First-principles data

PtBeSi (F-43m, no. 216) | DFT-r2SCAN | formation energy: -0.51 eV atom⁻¹
BaI9 (Cm, no. 8) | DFT-PBE | formation energy: -0.53 eV atom⁻¹
W2Fe5Al3 (I4/m, no. 87) | DFT-r2SCAN | formation energy: -0.10 eV atom⁻¹
SrLaAu2Si2 (P-6m2, no. 187), NSP calculation | DFT-r2SCAN | formation energy: -0.82 eV atom⁻¹
WTc4N3 (P-6m2, no. 187) | DFT-r2SCAN | formation energy: -0.24 eV atom⁻¹
CaY2Ni2Si4 (Cmcm) | DFT-r2SCAN | formation energy: -0.77 eV atom⁻¹
CsNaCuSb (Pbcm, no. 57) | DFT-r2SCAN | formation energy: -0.35 eV atom⁻¹
Li6Mn2O5 (Immm, no. 71) | DFT-r2SCAN | formation energy: -1.94 eV atom⁻¹
MgMnTe2 (P-4m2) | r2SCAN+rVV10 | formation energy: -0.78 eV atom⁻¹
Pb2MoO5 (C2/m, no. 12) | DFT-r2SCAN | formation energy: -1.80 eV atom⁻¹; vs lab value: formation enthalpy -1274 kJ/mol (298.15 K, solution calorimetry)
Dy2S3 (R-3c, no. 167) | DFT-r2SCAN | formation energy: -2.40 eV atom⁻¹
YCo3OsB4 (Pc, no. 7) | DFT-r2SCAN | formation energy: -0.45 eV atom⁻¹
(SBr3)(SO3Br) (P-1, no. 2) | r2SCAN+D4 | formation energy: -0.52 eV atom⁻¹
K2AgAuF8 (Fmmm, no. 69) | DFT-r2SCAN | formation energy: -1.95 eV atom⁻¹
LiNbO3-type PbZnO3 (R3c) | DFT-r2SCAN | formation energy: -1.22 eV atom⁻¹
KBa2Cd2Pb4 (Cmcm, no. 63), NSP calculation | DFT-r2SCAN | formation energy: -0.43 eV atom⁻¹